1. O₇ScSi₂Y [C2]: MACE-MPA-0 (machine-learned potential) volume 12.5 Å³/atom
2. Bi₄BrCl₃O₄ [I4mm]: PBE+D3(BJ) volume 19.3 Å³/atom
3. tin monoxide [Pmn2₁]: r2SCAN+rVV10 volume 19.0 Å³/atom; vs lab value: SnO (P4/nmm): volume = 17.46 Å³/atom (diffraction)
4. AsB₆P₂Sb₃ [P31m]: PBEsol volume 14.9 Å³/atom